DFT (LDA) run on Cl4 Cs2 Yb1 (I4/mmm, no. 139) finished: calculated band gap = 0.62 eV
DFT-PBEsol run on Al3 As3 Bi2 In2 (Imm2, no. 44) finished: volume = 28.3 Å³/atom
hybrid DFT (HSE06) run on LuSc4 (I4/mmm) finished: volume = 26.5 Å³/atom
DFT-PBEsol run on Bi1 S4 Sb3 Sc4 (I4mm, no. 107) finished: elastic constant C33 = 109.1 GPa, elastic constant C44 = 24.10 GPa, Poisson's ratio (Hill average) = 0.245, longitudinal speed of sound in a polycrystal = 4.575 km/s, transverse speed of sound in a polycrystal = 2.659 km/s, elastic Debye temperature = 313.2 K
MACE-MPA-0 (machine-learned potential) run on ordered CdS0.25Se0.75 (R3m, no. 160) finished: volume = 29.2 Å³/atom
PET-OMAD-S (machine-learned potential) run on V (Im-3m, no. 229), relaxed from bcc finished: volume = 12.9 Å³/atom [lab value: volume 13.83 Å³/atom (298 K, diffraction)]
DFT-PBEsol run on γ-TiAl (P4/mmm, no. 123) (remark: without LO-TO splitting) finished: highest zone-center phonon = 311 cm-1
hybrid DFT (HSE06) run on ordered Sc0.75In0.125Ga0.125N (R3m, no. 160) finished: calculated band gap = 1.43 eV
DFT-PBEsol run on Ag1 Na1 Se4 Y2 (P2/m, no. 10), P = 3 GPa finished: mean electronic relative permittivity = 8.145, long-wavelength refractive index (mean over directions) = 2.854
DFT-PBEsol run on Ce2Mn2SiGe (P4mm) finished: density of states within about 0.4 eV of the Fermi level = 2.042 states/eV per atom, highest zone-centre vibration of the computed cell = 366.0 cm⁻¹, energy of mixing from CeMnSi and CeMnGe in the P4/nmm structure = 2.227 meV/atom
DFT-PBEsol run on Cu1 Nb1 O3 (C2/m, no. 12), (100) plane strained biaxially by -3% finished: lowest optical phonon at the zone centre (negative if imaginary) = 37.86 cm⁻¹
vdW-DF3-opt1 run on Cd5 Li1 Pd2 (Cmmm, no. 65) finished: formation energy = -0.31 eV/atom
WC run on La3 N2 S1 (P-3m1, no. 164) finished: density of states within about 0.2 eV of the Fermi level = 0.248 states/eV per atom
N12 run on WMo3 (P4/nmm) finished: volume = 15.5 Å³/atom
DFT (r2SCAN) run on MgCdO2 (R-3m), +1.6% biaxial strain in the (0001) plane finished: lattice constant a = 3.190 Å, lattice constant c = 15.58 Å, density = 6.119 g/cm³, mean distance to the nearest neighbour = 2.210 Å, shortest distance from Cd to its first shell of neighbours = 2.354 Å, longest distance from Cd to its first shell of neighbours = 2.354 Å
PET-OMat-S (machine-learned potential) run on Cu1 Ge1 Ti2 (P4/mmm, no. 123), (001) plane strained biaxially by +0.5% finished: volume = 15.0 Å³/atom